Computed values

zircon-type thulium vanadate | r2SCAN meta-GGA | V/N 12.8 A^3/atom [expt.: volume 12.66 Å³/atom (diffraction)]
gamma-InSe (space group R3m) | r2SCAN+rVV10 | V/N 29.4 A^3/atom
Pb1 Ta1 Ti1 (space group P4/nmm) | r2SCAN meta-GGA | V/N 22.0 A^3/atom
Bi12 Ga11 Ni1 O48 (space group Cmmm) | HSE06 hybrid DFT | V/N 11.6 A^3/atom
Al1 H1 O4 Te1 (space group P21/m) | r2SCAN+D4 | V/N 11.0 A^3/atom
Fe1 Si1 W1 (space group F-43m) | r2SCAN meta-GGA | V/N 13.9 A^3/atom
K1 S2 Sb1 (space group P21/c) | GGA-PBEsol | V/N 29.1 A^3/atom
diyttrium carbide (space group R-3m) | GGA-PBEsol | V/N 22.3 A^3/atom [expt.: volume 22.71 Å³/atom (diffraction)]
foordite (tin niobate) | r2SCAN+rVV10 | V/N 12.8 A^3/atom [expt.: volume 12.87 Å³/atom (diffraction)]
Ni5Nb3O12 (space group R3) | r2SCAN meta-GGA | V/N 10.6 A^3/atom
As2 Be2 Mg2 Te1 (space group R-3m) | HSE06+D3 | V/N 17.6 A^3/atom
Ba7 Cd1 O28 Sr6 (space group P-1) | r2SCAN meta-GGA | V/N 15.7 A^3/atom
Sb1 V1 W4 (space group P4/nmm) | r2SCAN meta-GGA | V/N 17.5 A^3/atom
Ge1 Hf1 Si1 (space group Cmcm) | r2SCAN meta-GGA | V/N 17.0 A^3/atom
ordered In0.25Al0.75Sb (space group I-42m) | r2SCAN meta-GGA | V/N 30.8 A^3/atom
Hg2 Ti1 V3 W6 (space group P4/nmm) | r2SCAN meta-GGA | V/N 16.4 A^3/atom
Ga1 Ni2 Re1 Ti2 (space group P-3m1) | r2SCAN meta-GGA | V/N 13.4 A^3/atom
C1 Fe3 Ga1 (space group R-3m) | r2SCAN meta-GGA | V/N 11.3 A^3/atom
B7 Hf1 Hg1 Sc3 (space group P-3) | r2SCAN meta-GGA | V/N 11.4 A^3/atom
Mg1 Mn1 Mo3 O8 (space group P63mc) | r2SCAN+U | V/N 11.2 A^3/atom
Cd2 Cl1 P1 (space group I-42d) | HSE06+D3 | V/N 26.9 A^3/atom
B2 C2 Ca1 (space group P4/mbm) | HSE06 hybrid DFT | V/N 10.7 A^3/atom
Al1 B2 Ga1 O6 (space group Cc) | r2SCAN meta-GGA | V/N 10.8 A^3/atom
La2Co2Si2I (space group I4/mmm) | r2SCAN meta-GGA | V/N 22.6 A^3/atom